SCAN gives WMoGe2Si2 [Cm] an electronic DOS in a window of about ±0.2 eV centered on the Fermi energy of 0.103 states/eV per atom.
SOGGA predicts that PdIn [Pm-3m] (+2.25% uniaxial strain along [111], other dimensions held) has an electronic DOS in a window of about ±0.2 eV centered on the Fermi energy of 0.348 states/eV per atom, an average Fermi velocity of 10.02 10⁵ m/s, a strain energy of 5.479 meV/atom and a stress along the uniaxial loading direction (positive for tension) of 4.662 GPa.
hybrid DFT (HSE06) gives YCoAl2 [Cmcm] (+0.5% uniaxial strain along [100]) an electronic DOS in a window of about ±0.2 eV centered on the Fermi energy of 0.516 states/eV per atom, a strain energy of 0.193 meV/atom and a stress along the uniaxial loading direction (positive for tension) of 0.619 GPa.
HSE12 predicts that Nb$_3$CoAl$_3$Ge$_2$ [P$\bar{6}$2m, No. 189] has an electronic DOS in a window of about ±0.2 eV centered on the Fermi energy of 0.204 states/eV per atom.
DFT (LDA) gives CaRh$_2$P$_2$ [I4/mmm, No. 139] an electronic DOS in a window of about ±0.2 eV centered on the Fermi energy of 0.551 states/eV per atom.
LDA (VWN) gives Ta5Mo3 [Pmm2] an electronic DOS in a window of about ±0.2 eV centered on the Fermi energy of 0.822 states/eV per atom.
DFT (r2SCAN) gives MgSn$_2$ [R$\bar{3}$m, No. 166] an electronic DOS in a window of about ±0.2 eV centered on the Fermi energy of 0.289 states/eV per atom, an average Fermi velocity of 8.130 10⁵ m/s, a G$_{VRH}$ of 19.38 GPa, a modulus of elasticity (Hill average) of 50.29 GPa, a c$_{11}$ of 68.45 GPa and a c$_{12}$ of 25.39 GPa.
hybrid DFT (HSE06) predicts that Ag3Ga [Pm-3m] (+1.6% biaxial strain in the (111) plane, other dimensions held) has an electronic DOS in a window of about ±0.2 eV centered on the Fermi energy of 0.289 states/eV per atom, an average Fermi velocity of 12.59 10⁵ m/s, a strain energy of 5.101 meV/atom and a mean in-plane normal stress in the tension-positive convention of 2.825 GPa.
BLYP predicts that Sc$_2$CuIn [P4/mmm, No. 123] has an electronic DOS in a window of about ±0.2 eV centered on the Fermi energy of 0.903 states/eV per atom and an average Fermi velocity of 2.844 10⁵ m/s.
optPBE-vdW predicts that SrAgLiGe2 [I-4m2] has an electronic DOS in a window of about ±0.2 eV centered on the Fermi energy of 0.352 states/eV per atom.
r2SCAN+rVV10 gives HfNb2Mn [Immm] an electronic DOS in a window of about ±0.2 eV centered on the Fermi energy of 0.750 states/eV per atom and an average Fermi velocity of 4.133 10⁵ m/s.
hybrid DFT (HSE06) predicts that cubic Laves phase LaIr$_2$ has an electronic DOS in a window of about ±0.2 eV centered on the Fermi energy of 0.292 states/eV per atom.
MVS gives SrMn2P2 [P-3m1] (on the lattice of CaMn2P2) an electronic DOS in a window of about ±0.2 eV centered on the Fermi energy of 0.570 states/eV per atom, a spin polarization P close to the Fermi level of -15.80 % and a maximum spin magnetic moment on a single atom of 2.559 μ_B.
hybrid DFT (HSE06) gives SnSi$_2$ [Imma, No. 74] (-2.25% biaxial strain in the (001) plane) an electronic DOS in a window of about ±0.2 eV centered on the Fermi energy of 0.080 states/eV per atom.
hybrid DFT (HSE06) predicts that Ge2MnSe4 [R-3m] (at 1 GPa) has an electronic DOS in a window of about ±0.2 eV centered on the Fermi energy of 0.268 states/eV per atom, a spin polarization P close to the Fermi level of 32.03 % and a maximum spin magnetic moment on a single atom of 4.218 μ_B.
HISS gives La$_2$PtSe [R$\bar{3}$m, No. 166] an electronic DOS in a window of about ±0.2 eV centered on the Fermi energy of 0.484 states/eV per atom and an average Fermi velocity of 2.830 10⁵ m/s.
WC gives Ag$_3$Cu [P6$_3$/mmc, No. 194] an electronic DOS in a window of about ±0.2 eV centered on the Fermi energy of 0.306 states/eV per atom.
HISS gives BaYB$_2$O$_6$ [R$\bar{3}$, No. 148] (remark: doubtful: the average over energy may be far from the value at the Fermi level itself, and can even change the other way) an electronic DOS in a window of about ±0.2 eV centered on the Fermi energy of 0.753 states/eV per atom.
DFT-PBEsol gives SnGe$_2$Pb$_2$ [Imm2, No. 44] an electronic DOS in a window of about ±0.2 eV centered on the Fermi energy of 0.194 states/eV per atom.
OFR2 gives ZrAgInSn [Pmmm, No. 47] an electronic DOS in a window of about ±0.2 eV centered on the Fermi energy of 0.360 states/eV per atom and an average Fermi velocity of 6.247 10⁵ m/s.
DFT-PBEsol gives IrNi$_2$GaB [P4/mmm, No. 123] an electronic DOS in a window of about ±0.2 eV centered on the Fermi energy of 0.531 states/eV per atom, a G$_{VRH}$ of 53.19 GPa, a modulus of elasticity (Hill average) of 147.6 GPa, a c$_{11}$ of 381.4 GPa, a c$_{12}$ of 130.8 GPa and a c$_{13}$ of 111.6 GPa.
DFT-PBEsol predicts that Mn$_2$RuSi [Pmmm, No. 47] (remark: doubtful) has an electronic DOS in a window of about ±0.2 eV centered on the Fermi energy of 0.596 states/eV per atom, an average Fermi velocity of 2.393 10⁵ m/s, a spin polarization P close to the Fermi level of 88.51 %, a G$_{VRH}$ of 134.9 GPa, a modulus of elasticity (Hill average) of 340.8 GPa and a maximum spin magnetic moment on a single atom of 2.725 μ_B.
DFT (r2SCAN) predicts that Au$_2$Ag$_3$In [P$\bar{6}$m2, No. 187] has an electronic DOS in a window of about ±0.2 eV centered on the Fermi energy of 0.233 states/eV per atom, a direction-averaged Drude plasma frequency of 7.402 eV, a bare in-plane plasma frequency ω$_p$,ab of 7.283 eV, a free-carrier plasma energy in the c direction of 7.635 eV, a direction-averaged ρλ of 11.86 10⁻¹⁶ Ω m² and a (ρλ)_ab of 11.56 10⁻¹⁶ Ω m².
SOGGA predicts that PbSn [R-3m] (-1% uniaxial strain along [1-100]) has an electronic DOS in a window of about ±0.2 eV centered on the Fermi energy of 0.193 states/eV per atom.
OFR2 gives Ti$_2$NbCu [Fm$\bar{3}$m, No. 225] (on the lattice of Ti2NbPd) an electronic DOS in a window of about ±0.2 eV centered on the Fermi energy of 0.959 states/eV per atom and an average Fermi velocity of 2.628 10⁵ m/s.
WC gives HfAgNiAl [P63mc] an electronic DOS in a window of about ±0.2 eV centered on the Fermi energy of 0.591 states/eV per atom.
LDA+SOC predicts that ordered PtS$_{1.5}$Te$_{0.5}$ [P3m1, No. 156] (-1.5% biaxial strain in the (0001) plane) has an electronic DOS in a window of about ±0.2 eV centered on the Fermi energy of 0.222 states/eV per atom.
HSE06+D3(BJ) gives V$_2$Se [P4/nmm, No. 129] an electronic DOS in a window of about ±0.2 eV centered on the Fermi energy of 0.436 states/eV per atom.
DFT (r2SCAN) gives Nb$_3$MoRu$_2$ [Cmmm, No. 65] an electronic DOS in a window of about ±0.2 eV centered on the Fermi energy of 0.679 states/eV per atom, a direction-averaged Drude plasma frequency of 4.482 eV and a direction-averaged ρλ of 12.14 10⁻¹⁶ Ω m².
DFT-PBEsol gives Cu3Au-type Pt$_3$Sn (+1% biaxial strain in the (111) plane, other dimensions held) an electronic DOS in a window of about ±0.2 eV centered on the Fermi energy of 0.315 states/eV per atom, an average Fermi velocity of 3.024 10⁵ m/s, a strain energy of 4.993 meV/atom and a mean in-plane normal stress in the tension-positive convention of 4.798 GPa.
DFT-PBEsol gives Ta$_4$WMoPt$_2$ [Amm2, No. 38] an electronic DOS in a window of about ±0.2 eV centered on the Fermi energy of 0.767 states/eV per atom, a G$_{VRH}$ of 79.55 GPa, a modulus of elasticity (Hill average) of 215.9 GPa, a polycrystalline Poisson's ratio ν (Hill average) of 0.357, a longitudinal wave velocity of the polycrystalline aggregate of 4.517 km/s and a v$_t$ (polycrystal) of 2.128 km/s.
When Ti (P63/mmc) is measured, the plasma energy is 2.52 eV (Drude fit by eye to infrared optical constants). DFT (LDA) gives alpha-titanium an electronic DOS in a window of about ±0.2 eV centered on the Fermi energy of 1.175 states/eV per atom, an average Fermi velocity of 2.635 10⁵ m/s, a direction-averaged Drude plasma frequency of 3.948 eV, a bare in-plane plasma frequency ω$_p$,ab of 3.926 eV, a free-carrier plasma energy in the c direction of 3.993 eV and a direction-averaged ρλ of 11.29 10⁻¹⁶ Ω m².